DFT (PBEsol) predicts that ordered InP₀.₆As₀.₄ (R3m) (ε_[0001] = +1.5%, uniaxial) has an atomic volume of 26.7 Å3/atom.

DFT (r2SCAN) predicts that Ga₃TiO₆ (R3) (in the TiIn₃O₆ lattice) has a DOS near EF (about ±0.2 eV) of 0.207 states/eV per atom.

DFT (PBE) gives Li2Zn4PtNi (R-3m) a DOS near EF (about ±0.2 eV) of 0.344 states/eV per atom.

PET-OMat-S (machine-learned potential) predicts that CuAgAs₂Se₂ (Pmn2₁) (remark: without LO-TO splitting) has a highest Γ-point phonon frequency of 252 cm-1.

PET-MAD-S 1.6 (machine-learned potential) predicts that Cs2CdPbI6 (Fm-3m) has a compression modulus of 18 GPa.

DFT (r2SCAN) gives AuPt (R3̄m) an enthalpy of formation of 0.03 eV atom⁻¹.

DFT (PBEsol) gives AlGa₂P₂As (P3m1) ((0001) in-plane biaxial strain of -3.6%) a calculated minimum vertical band gap of 1.365 eV.

DFT (PBE) predicts that α-PbCsBr₃ (uniaxial ε_[111] = +1.6%, ε⊥ = 0) has an electron effective mass of 0.23 m0.

DFT (r2SCAN) predicts that rock-salt CdTe (Fm-3m) (+0.5% biaxial strain in the (001) plane) (remark: doubtful) has a N(EF) of 0.402 states/eV per atom.

DFT (r2SCAN) predicts that SrGe2 (P6/mmm) has a calculated energy gap of 0.00 eV.

GFN1-xTB (tight binding) gives wurtzite InN (P63mc) (-2.4% biaxial strain in the (11-20) plane) a strain energy Es of 8.150 meV atom⁻¹ and an avg. in-plane stress (+ = tension) of -3.154 GPa.

DFT (PBEsol) predicts that Si8C7Ge (Pm) has a DOS near EF (about ±0.4 eV) of 0.091 states/eV per atom.

MACE-MPA-0 (machine-learned potential) gives In₃PAs₂ (Imm2) a compression modulus of 59 GPa.

PET-OMat-S (machine-learned potential) gives In₂Cs₂Br₃F₃ (R3m) ((0001) in-plane biaxial strain of +1.2%) a strain energy Es of 0.740 meV atom⁻¹ and an avg. in-plane stress (+ = tension) of 0.317 GPa.

PW91 gives ordered Si₀.₅Sn₀.₅ (Fm3̄m) an enthalpy of formation of 0.35 eV atom⁻¹.

rev-vdW-DF2 gives ordered Ta₀.₄Nb₀.₆C (R3̄m) ((0001) in-plane biaxial strain of +1%) a calculated energy gap of 0.00 eV.

PET-OMat-S (machine-learned potential) gives Ga₂Al₃YN₆ (P3m1) ((0001) in-plane biaxial strain of -3.6%) (remark: without LO-TO splitting) a highest Γ-point phonon frequency of 763 cm-1.

r2SCAN+rVV10 gives W₃TaS₈ (Cm) ((100) in-plane biaxial strain of +2%) (remark: doubtful) a DOS near EF (about ±0.4 eV) of 0.202 states/eV per atom.

HSE06@PBE gives ordered Cd₀.₇₅Zn₀.₂₅Se (Pm) (P = 4 GPa) a calculated minimum vertical band gap of 1.740 eV.

DFT (PBEsol) predicts that TiCrN2 (R-3m) has a magnetization M of 0.51 μB/atom.

DFT (PBEsol) gives CaMnSSe (Cm) (-0.8% uniaxial strain along [100]) a maximum first-shell Se–neighbour separation r_max of 2.893 angstrom and an average strain perpendicular to the loading direction of 0.248 %.

r2SCAN+rVV10 predicts that PbSi₄C₃Ge₂ (P3m1) has a DOS near EF (about ±0.2 eV) of 0.152 states/eV per atom.

r2SCAN+rVV10 predicts that ordered W₀.₅Mo₀.₅SeTe (P6̄m2) (remark: doubtful: it includes the strain energy of another functional's geometry) has an enthalpy of formation of -0.38 eV atom⁻¹.

MACE-MPA-0 (machine-learned potential) gives Sn₂Zn₂GeO₈ (C2/m) a compression modulus of 124 GPa.

In the lab, MnTe (P63/mmc) at ambient pressure shows a volume of 25.70 Å³/atom (300 K, diffraction). DFT (PBE) predicts that wurtzite MnTe (P = 3 GPa) has an atomic volume of 30.5 Å3/atom.

PBE+D3(BJ) gives HfSnS2Te2 (P3m1) (-0.5% biaxial strain in the (0001) plane) a length of lattice vector a of 3.774 angstrom, a length of lattice vector c of 12.73 angstrom, a calculated density of 6.523 g/cc, an average nearest-neighbor distance ⟨dNN⟩ of 2.687 angstrom, a shortest Hf nearest-neighbour distance of 2.536 angstrom and a maximum first-shell Hf–neighbour separation r_max of 2.536 angstrom.

rev-vdW-DF2 predicts that Sn₂Si₄C₃Ge₃ (P3m1) has an atomic volume of 17.5 Å3/atom.

DFT (LDA) gives MoW₂Zr (P2/m) ([001]–[010] shear strain: +1.5%) a DOS near EF (about ±0.2 eV) of 0.773 states/eV per atom and an average vF of 5.032 10⁵ m/s.

Experiment gives InTe (P63/mmc) a band gap of 2.1 eV (film, 1 layer, scanning tunnelling spectroscopy). PBE0 gives InTe (P6₃/mmc) a calculated energy gap of 1.48 eV.

DFT (PBE) gives VTi₃Si₂Ge₂ (Pmmm) (P = 12 GPa) a lowest q = 0 optical phonon frequency ν_opt (minus sign if imaginary) of 78.78 cm-1.

Experimentally, MgCu2SiS4 (Pmn21) has a volume of 18.83 Å³/atom (293 K, diffraction). DFT (PBE) gives MgCu₂SiS₄ (P3̄m1) an atomic volume of 19.3 Å3/atom.

DFT (PBEsol) gives Al₅GaTi₆ (C2/m) an atomic volume of 15.7 Å3/atom.